Calculated properties

When HgZn<sub>3</sub>Se<sub>4</sub> (mercury zinc selenide) in Cm, No. 8 is calculated with r2SCAN+D4, the formation enthalpy is -0.7 eV/atom. When a Cr-on-Sc substitution (Cr<sub>Sc</sub>) in 2H-CuScO<sub>2</sub> (12.5% Cr) is calculated with HISS, the theoretical largest energy gap near the Fermi level is 4.247 eV, the theoretical occupied-unoccupied gap is 4.247 eV, the total spin moment m<sub>s</sub> of the cell is 3 μ_B and the largest local magnetic moment (spin contribution) is 2.677 μ_B. As measured, undoped CuScO2 (phase not stated) has a band gap of 3.5 eV. When Zr<sub>2</sub>Rh<sub>2</sub>Au intermetallic in P4/mbm, No. 127 is calculated with r²SCAN, the lattice constant a is 7.401 Å and the c lattice constant is 3.273 Å. We ran rVV10 on a Te-on-S substitution (Te<sub>S</sub>) (site 4 of 4) in Pt<sub>3</sub>TaS<sub>4</sub>Se<sub>4</sub> in P3m1, No. 156 (1 in 12) and found that its near-Fermi-level density of states (DOS, window half-width ≈ 0.4 eV) is 0.275 states/eV per atom. When the (100) facet of FrAuSe (francium gold selenide) in Cmcm, No. 63 (3.6 Å film) is calculated with HSE, the average nearest-neighbor distance is 2.807 Å, the slab thickness between the outermost nuclei is 0.000 Å and the minimum atomic pair distance r<sub>min</sub> is 2.451 Å. We ran LDA on a neutral vacancy on the O sublattice (V<sub>O</sub>) (site 2 of 2) in cadmium monoxide in P6<sub>3</sub>mc, No. 186 (32-atom cell) and found that its theoretical largest energy gap near the Fermi level is 0.281 eV and its theoretical occupied-unoccupied gap is 0.281 eV. In experiments on undoped CdO (Fm-3m), the band gap is 0.8 eV. When Cu<sub>2</sub>GeSeTe<sub>2</sub> in Imm2, No. 44 is calculated with TM (remark: doubtful: it includes the strain energy of another functional's geometry), the formation enthalpy is 0.0 eV/atom. We ran HSE on the (110) facet of Ta<sub>3</sub>Nb<sub>4</sub>Mn intermetallic in P4/mmm, No. 123 (4.5 Å film) (remark: doubtful: the cells may be in different spin or electronic states, so their differences needn't come from the stated change) and found that its total magnetic moment per atom is 0.2 μ_B/atom. When the (100) surface of Cd2SeTe in P4/nmm (4.2 Å film) is calculated with HSE, the theoretical electronic band gap is 1.4 eV. When a neutral Mg antisite on the Zn site (Mg<sub>Zn</sub>) (site 4 of 5) in Zn<sub>5</sub>MgSSe<sub>5</sub> in Pm, No. 6 (24-atom cell, from the pure elements) is calculated with PET-OMAD-S (machine-learned potential), the ΔE<sub>f</sub> is -1.0 eV. We ran MEAM (force field) on the (110) surface of Co2NiAl3 in P4/mmm (8.0 Å film) and found that its surface energy γ is 1.6 J/m². When the (11-20) facet of BaLaPd<sub>2</sub>Sb<sub>2</sub> (barium lanthanum palladium antimonide) in P-3m1, No. 164 (6.8 Å film) is calculated with r²SCAN, the surface energy γ is 1.0 J/m².